[DFT-r2SCAN] AlNi3Y2Si4 [P-4m2, No. 115]: V/N = 15.2 Å³/atom
[DFT-r2SCAN] Y5Sn3C [P63/mcm]: V/N = 25.4 Å³/atom
[r2SCAN+U+rVV10] InMnCsCl6 [P312, No. 149]: V/N = 32.0 Å³/atom
[r2SCAN+rVV10] Tl3Bi3PaS8 [R-3m]: V/N = 28.4 Å³/atom
[DFT-r2SCAN] Pt2ZrMgSb2 [I-42d, No. 122]: V/N = 21.4 Å³/atom
[r2SCAN+U] InCu2KF8 [I422, No. 97]: V/N = 12.9 Å³/atom
[DFT-r2SCAN] GaCr2Se4 [Fd-3m]: V/N = 21.6 Å³/atom
[DFT-r2SCAN] ScBeRbO3 [P21/m, No. 11]: V/N = 14.0 Å³/atom
[r2SCAN+U] Sc4Cu3Ba3O12 [I4/mcm, No. 140]: V/N = 13.5 Å³/atom
[DFT-r2SCAN] SrCa2Ga2Si2 [Immm]: V/N = 24.6 Å³/atom
[DFT-r2SCAN] AlTiZr2 [P4/mmm, No. 123]: V/N = 19.7 Å³/atom
[DFT-r2SCAN] Pt6VY [P4/mmm, No. 123]: V/N = 16.0 Å³/atom
[DFT-r2SCAN] V3Sb4 [C2/m, No. 12]: V/N = 21.3 Å³/atom
[DFT-r2SCAN] BaThV2O8 [P-3m1]: V/N = 18.4 Å³/atom
[DFT-r2SCAN] Mn7Hf5 [P-3m1, No. 164]: V/N = 16.8 Å³/atom
[DFT-r2SCAN] Ca2Ta2O7 [Cmc21]: V/N = 13.1 Å³/atom [lab value: Ca2Ta2O7 (Fd-3m): volume = 12.67 Å³/atom (diffraction)]
[r2SCAN+rVV10] CaAl2Br8 [C2/m]: V/N = 32.9 Å³/atom
[DFT-r2SCAN] Rh5Fe [C2/m, No. 12]: V/N = 13.6 Å³/atom
[r2SCAN+U+rVV10] PdCo2CsCl8 [R-3, No. 148]: V/N = 25.1 Å³/atom
[DFT-r2SCAN] RaSr4Ti5O15 [P4/mmm]: V/N = 12.2 Å³/atom
[r2SCAN+U+rVV10] Na2Ni(C5O5)2·6H2O [P-1, No. 2]: V/N = 9.8 Å³/atom [lab value: volume = 10.29 Å³/atom (295 K, diffraction)]
[DFT-r2SCAN] Zn2ScGe [P4/mmm, No. 123]: V/N = 16.3 Å³/atom
[DFT-r2SCAN] IrAg2Ga8 [C2/m]: V/N = 17.7 Å³/atom
[DFT-r2SCAN] CoPd2Au [P4/mmm]: V/N = 14.7 Å³/atom